TaNb3Mo4 in Pmmm by HISS => B_0 247 GPa
VN in P-62m by LDA => D(E) averaged from about 0.2 eV below to about 0.2 eV above E_F 0.317 states/eV per atom
Cu2NiSiS4 in I-42m by LDA (remark: not the ground state) => D(E) averaged from about 0.2 eV below to about 0.2 eV above E_F 0.771 states/eV per atom, spin polarization ratio near the Fermi energy -5.54 %, largest atomic spin magnetic moment 0.539 μB
HfVN2 in Pmmn by r2SCAN (remark: not the ground state; doubtful) => E_f -1.48 eV per atom
MgLa2Zn in P4/mmm by MACE-MPA-0 (machine-learned potential) => C44 32.60 GPa, VRH Poisson's ratio 0.275, aggregate compressional wave velocity V_P 3.558 km s⁻¹, transverse elastic wave velocity in the polycrystal 1.984 km s⁻¹, Debye temperature derived from elastic moduli 214.4 K
CdMg2Se4Zn in P-42m by HSE06 => theoretical band-gap energy 2.65 eV
TiHfW2N4 in Pmm2 by PBEsol => volume 10.3 A^3/atom
S2Sc2Se in R-3m by rVV10 => conduction-band effective mass 0.87 m₀
2H-NbS2 by HSE06+D3(BJ) => theoretical band-gap energy 0.00 eV; vs experimental value: band gap 0 eV (2H, a metal, no gap)
AlAs3Ga4P2 in R3m by HSE06 => minimum optical phonon frequency ω_min at the Γ point (imaginary modes negative) 48.85 1/cm
orthorhombic S2Si in Ibam, -3% [100] uniaxial strain by rVV10 => minimum optical phonon frequency ω_min at the Γ point (imaginary modes negative) 89.21 1/cm
Al4NPSb2 in Pm by r2SCAN => volume 21.1 A^3/atom
Al4InN2P3 in R3m by HSEsol => theoretical band-gap energy 0.54 eV
AuSn2 in Pnnm by BEEF-vdW (remark: doubtful: it relaxed to a cell whose proportions differ from the given one's by over 8%) => minimum optical phonon frequency ω_min at the Γ point (imaginary modes negative) 37.31 1/cm
CuNi2Sn in I4/mmm, +2% (001) biaxial strain by HSE06 (remark: doubtful: it relaxed to a cell whose proportions differ from the given one's by over 8%) => volume 13.0 A^3/atom; vs experimental value: unstrained CuNi2Sn (Fm-3m): volume 13.05 Å³/atom (diffraction)
KMgCuS2 in P2/c, at 1.5 GPa by HSE06 => minimum optical phonon frequency ω_min at the Γ point (imaginary modes negative) 49.59 1/cm